DFT results

- TaMoSe3Te in P3m1, neutral Te-on-Se antisite (site 3 of 3), 24-atom cell: LDA (remark: doubtful) density of states within about 0.4 eV of the Fermi level 0.426 states/eV per atom
- L1₁-ordered PtCu: GGA-PBE density of states within about 0.2 eV of the Fermi level 0.435 states/eV per atom, mean Fermi velocity 7.312 10⁵ m/s
- ZrGeSi(010) in Fdd2, orthorhombic, 6.8 Å thick layer: optB88-vdW density of states within about 0.2 eV of the Fermi level 0.681 states/eV per atom
- BiP2V3C6, sheet: optB88-vdW (remark: doubtful) ionization energy 5.94 eV
- MgHgSe2(11-20) in R3m, rhombohedral, 8.6 Å thick layer: r²SCAN mean distance to the nearest neighbour 2.552 Å, distance between the film's outermost nuclei 7.135 Å, shortest distance between two atoms 2.515 Å
- rock-salt hafnium carbide(001), 9.3 Å thick layer: GGA-PBE mean distance to the nearest neighbour 2.280 Å, distance between the film's outermost nuclei 7.003 Å, shortest distance between two atoms 2.237 Å
- HfNbO4 in P-4m2: MACE-MPA-0 (machine-learned potential) volume 11.1 Å³ per atom
- 1T-HfS2 in P-3m1, sheet, 2 layers: HSE06@PBE electron affinity 4.76 eV
- WSSe in R3m, rhombohedral: WC hole mass (harmonic mean over directions) 0.683 m_e
- CuPt-ordered InGaSb2(11-20) in R3m, rhombohedral, 6.8 Å thick layer: GGA-PBE surface energy 0.40 J/m²
- Sn3GeTe4Se4, two-dimensional crystal: r²SCAN (remark: doubtful: it includes the strain energy of another functional's geometry) formation energy -0.15 eV per atom
- sodium aluminate(010) in Pna21, orthorhombic, 7.1 Å thick layer: PET-OMat-S (machine-learned potential) surface energy 1.38 J/m²
- GaAl2AsSb2 in P1, triclinic, neutral aluminum self-interstitial (Al_{i}), supercell size: 24 atoms, reference: pure elements: PBE+D4 (remark: doubtful: it includes the strain energy of another functional's geometry) formation energy 1.44 eV
- Ge3SiO8 in Cmmm, orthorhombic: HSE06@PBE calculated widest gap near the Fermi level 4.291 eV, calculated gap between filled and empty levels 4.291 eV
- Ag2PdSn in Pmmn, orthorhombic: PET-MAD-S 1.6 (machine-learned potential) (remark: without LO-TO splitting) highest zone-center phonon 168 cm⁻¹
- Li2SrPbN2 in Fmmm, orthorhombic: PET-OMat-S (machine-learned potential) highest zone-centre vibration of the computed cell 665.9 cm⁻¹
- KSnAs, slab model of the (10-10) surface, ~7 Å thick: PBE0@PBE ionization energy 3.81 eV
- Al2PSb in P3m1, neutral Al interstitial, 36-atom cell, from the pure elements: r²SCAN (remark: doubtful) formation energy 2.74 eV
- ZrNb2(010) in Fmmm, orthorhombic, 4.9 Å thick layer: GGA-PBEsol (remark: doubtful) density of states at the Fermi level 1.787 states/eV per atom
- Ga4TeSe2S in P3m1, trigonal: LDA calculated widest gap near the Fermi level 0.248 eV, calculated gap between filled and empty levels 0.248 eV
- MgCd2O3 in Cm, monoclinic: r²SCAN volume 14.8 Å³ per atom
- hcp Co in P63/mmc, (0001) surface, 6.0 Å film: GGA-PBE work function 4.97 eV; vs measured: work function 5.1 eV (hcp, (0001) face, 300 K, photoemission)
- CsCl-type MgRh in Pm-3m, neutral Mg vacancy, 32-atom cell: GGA-PBE density of states within about 0.4 eV of the Fermi level 0.808 states/eV per atom
- Mg2CdZnS2O2 in Pm, monoclinic: r²SCAN (remark: doubtful: it includes the strain energy of another functional's geometry) energy of mixing from Mg2CdZnO4 and Mg2CdZnS4 in the Pm structure 51.61 meV/atom
- Sc3Zn2InO8 in Cm, neutral Sc vacancy (site 1 of 3), 28-atom cell, from the pure elements: GGA-PBEsol formation energy 12.14 eV
- LiCrPBr in P3m1, trigonal: SevenNet-l3i5 (machine-learned potential) bulk modulus 42 GPa
- SnHfGe2 in R3m, rhombohedral: GGA-PBEsol (remark: doubtful: the average over energy may be far from the value at the Fermi level itself, and can even change the other way) density of states within about 0.4 eV of the Fermi level 0.313 states/eV per atom
- mercury sulfide in P63mc, hexagonal, antimony-on-mercury substitution (Sb_{Hg}) (site 2 of 3), 1/18 substitution: PET-OMAD-S (machine-learned potential) substitution energy 0.71 eV
- CsCl-type CoSi in Pm-3m: GGA-PBEsol density of states within about 0.4 eV of the Fermi level 0.701 states/eV per atom, spin polarisation near the Fermi level -32.15 %, largest spin moment on one atom 0.476 μB
- LiAg, slab model of the (10-10) surface, about 8 Å thick, with cadmium in place of the outermost lithium: GGA-PBE mean distance to the nearest neighbour 2.773 Å, height between the outermost atoms 7.621 Å, distance from a replaced site to the nearest atom of the rest of the film 2.935 Å
- NbBiCl in P3m1, sheet, 2 layers: r²SCAN (remark: doubtful) work function 3.85 eV
- MgZnSe2 in R3m, (11-20) surface, 12.4 Å film: HSE06@PBE ionization energy 6.59 eV